Simulation summary

Calculations on NiAs-type TiTe (P63/mmc) (at 1.5 GPa) with LDA yield an electronic DOS in a window of about ±0.2 eV centered on the Fermi energy of 0.720 states/eV per atom and a ⟨vF⟩ of 2.084 10⁵ m/s.

With LDA, we obtain for Co3HfSi4 (Pm) an electronic DOS in a window of about ±0.2 eV centered on the Fermi energy of 0.576 states/eV per atom.

With r²SCAN, we obtain for GaAlSc6O2 (Fmmm) (uniaxial strain ε = -0.5% along [010]) an electronic DOS in a window of about ±0.2 eV centered on the Fermi energy of 0.524 states/eV per atom, a strain energy per atom of 0.257 meV/atom and a uniaxial stress (tension positive) of -0.997 GPa.

Calculations on Dy2RePt3Si4 (P-4m2) with HSE06 yield an electronic DOS in a window of about ±0.2 eV centered on the Fermi energy of 0.266 states/eV per atom, a spin polarization P close to the Fermi level of -1.28 % and a maximum atom-resolved spin moment of 5.051 μB.

Calculations on GaCu2Ca (R-3m) (at the lattice parameters of CaCu2Al) with PBEsol+D3(BJ) yield an electronic DOS in a window of about ±0.2 eV centered on the Fermi energy of 0.415 states/eV per atom and a ⟨vF⟩ of 7.384 10⁵ m/s.

With rMS-RPBEl, we obtain for hcp Ta (P63/mmc) an electronic DOS in a window of about ±0.2 eV centered on the Fermi energy of 1.283 states/eV per atom and a total-energy difference E − E_Cccm of 185.7 meV/atom.

With LAK, we obtain for PdNiSn2 (P4mm) (+1.5% biaxial strain in the (001) plane) an electronic DOS in a window of about ±0.2 eV centered on the Fermi energy of 0.356 states/eV per atom and a ⟨vF⟩ of 6.410 10⁵ m/s.

With PBEsol, we obtain for NbAg3 (P4/nmm) (-1% uniaxial strain along [001]) an electronic DOS in a window of about ±0.2 eV centered on the Fermi energy of 0.441 states/eV per atom, a strain energy per atom of 0.659 meV/atom and a uniaxial stress (tension positive) of -1.147 GPa.

Calculations on In4Co (Im-3m) with PBEsol yield an electronic DOS in a window of about ±0.2 eV centered on the Fermi energy of 0.894 states/eV per atom, a maximum atom-resolved spin moment of 0.000 μB and a spin polarization P close to the Fermi level of -25.36 %.

With HISS, we obtain for Al2Ti5C3 (R-3m) (uniaxial strain ε = +1% along [11-20]) an electronic DOS in a window of about ±0.2 eV centered on the Fermi energy of 0.213 states/eV per atom, a strain energy per atom of 1.498 meV/atom and a uniaxial stress (tension positive) of 3.697 GPa.

With BLYP, we obtain for Lu2SbO2 (I4/mmm) an electronic DOS in a window of about ±0.2 eV centered on the Fermi energy of 0.124 states/eV per atom.

Calculations on MgZnMo2As4 (P-3m1) with LAK yield an electronic DOS in a window of about ±0.2 eV centered on the Fermi energy of 0.213 states/eV per atom.

With r²SCAN, we obtain for Cd4SnSeTe4 (I4/mmm) (at the lattice parameters of SnGe4SeTe4) an electronic DOS in a window of about ±0.2 eV centered on the Fermi energy of 0.204 states/eV per atom.

With LDA, we obtain for AgKCl3 (R-3c) (under biaxial strain of +1.6% in the (0001) plane) an electronic DOS in a window of about ±0.2 eV centered on the Fermi energy of 0.278 states/eV per atom, a strain energy per atom of 1.946 meV/atom and a mean in-plane stress (negative in compression) of 0.848 GPa.

Calculations on PdNiV6 (Pm-3) with HSE03 yield an electronic DOS in a window of about ±0.2 eV centered on the Fermi energy of 1.009 states/eV per atom.

With MS-PBEl, we obtain for Ni2ZrGe (P6_3/mmc) (under biaxial strain of +1.6% in the (0001) plane) an electronic DOS in a window of about ±0.2 eV centered on the Fermi energy of 0.651 states/eV per atom.

With r²SCAN, we obtain for B2 AlPd ((001)-plane biaxial strain: +1.6%, cell clamped out of plane) an electronic DOS in a window of about ±0.2 eV centered on the Fermi energy of 0.305 states/eV per atom, a ⟨vF⟩ of 10.95 10⁵ m/s, a strain energy per atom of 7.509 meV/atom and a mean in-plane stress (negative in compression) of 5.168 GPa.

With vdW-DF-C09, we obtain for Co2Cu3Mo (P-6m2) an electronic DOS in a window of about ±0.2 eV centered on the Fermi energy of 1.035 states/eV per atom, a spin polarization P close to the Fermi level of -47.09 % and a maximum atom-resolved spin moment of 1.556 μB.

Calculations on Au2U (P6/mmm) with LDA (remark: not the ground state) yield an electronic DOS in a window of about ±0.2 eV centered on the Fermi energy of 1.729 states/eV per atom, a ⟨vF⟩ of 1.743 10⁵ m/s, a spin polarization P close to the Fermi level of 73.28 % and a maximum atom-resolved spin moment of 1.717 μB. As measured, it has an ordered moment of 1 μB (for U, 2 K, magnetometry and neutron diffraction).

With PBEsol, we obtain for Zr4PSe5 (C2/m) ((001)-plane biaxial strain: +2.4%, cell clamped out of plane) (remark: doubtful) an electronic DOS in a window of about ±0.2 eV centered on the Fermi energy of 0.356 states/eV per atom.

With MS-PBEl, we obtain for ZnRu3Si2 (P4/mmm) (pressure: 6 GPa) an electronic DOS in a window of about ±0.2 eV centered on the Fermi energy of 0.593 states/eV per atom.

Calculations on ZrY3As4 (Cmmm) with PBEsol+SOC yield an electronic DOS in a window of about ±0.2 eV centered on the Fermi energy of 0.249 states/eV per atom.

Calculations on Au3Si (Pm-3m) with HSE06 yield an electronic DOS in a window of about ±0.2 eV centered on the Fermi energy of 0.306 states/eV per atom, a ⟨vF⟩ of 10.02 10⁵ m/s, a Voigt–Reuss–Hill shear modulus of 10.75 GPa, an isotropic Young's modulus in the Voigt–Reuss–Hill (VRH) scheme of 31.40 GPa, a stiffness matrix element C11 of 151.1 GPa and a stiffness matrix element C12 of 125.7 GPa.

With rVV10, we obtain for CO2 (carbon dioxide) (Fm-3m) an electronic DOS in a window of about ±0.2 eV centered on the Fermi energy of 0.838 states/eV per atom, a ⟨vF⟩ of 3.525 10⁵ m/s and a total-energy difference E − E_P42/mnm of 3541 meV/atom.

Calculations on NiNb2Ta3 (Cmmm) with r²SCAN yield an electronic DOS in a window of about ±0.2 eV centered on the Fermi energy of 0.895 states/eV per atom.

With r²SCAN, we obtain for TaPd2Au (R-3m) an electronic DOS in a window of about ±0.2 eV centered on the Fermi energy of 0.620 states/eV per atom, a ⟨vF⟩ of 5.800 10⁵ m/s, a Voigt–Reuss–Hill shear modulus of 48.39 GPa, an isotropic Young's modulus in the Voigt–Reuss–Hill (VRH) scheme of 132.8 GPa, a stiffness matrix element C11 of 245.2 GPa and a stiffness matrix element C12 of 150.6 GPa.

With r2SCAN-L, we obtain for Al5AgNi2Co2 (P2/m) (pressure: 4 GPa) an electronic DOS in a window of about ±0.2 eV centered on the Fermi energy of 0.490 states/eV per atom.

Calculations on VClBr3 (Pmn2_1) (pressure: 1.5 GPa) with rev-vdW-DF2 yield an electronic DOS in a window of about ±0.2 eV centered on the Fermi energy of 0.891 states/eV per atom, a spin polarization P close to the Fermi level of 100 % and a maximum atom-resolved spin moment of 1.005 μB.

With vdW-DF3-opt2, we obtain for Sc4C2SbAs (P-6m2) (+1% biaxial strain in the (11-20) plane) an electronic DOS in a window of about ±0.2 eV centered on the Fermi energy of 0.308 states/eV per atom, a strain energy per atom of 1.844 meV/atom and a mean in-plane stress (negative in compression) of 1.984 GPa.

Calculations on Cu2Pt5Zr (I4/mmm) with LDA yield an electronic DOS in a window of about ±0.2 eV centered on the Fermi energy of 0.489 states/eV per atom.

With AM05, we obtain for Ti5Si (P-62m) (pressure: 5 GPa) an electronic DOS in a window of about ±0.2 eV centered on the Fermi energy of 1.072 states/eV per atom.

Calculations on TaZrSe2 (P63/mmc) with rev-vdW-DF2 yield an electronic DOS in a window of about ±0.2 eV centered on the Fermi energy of 0.992 states/eV per atom.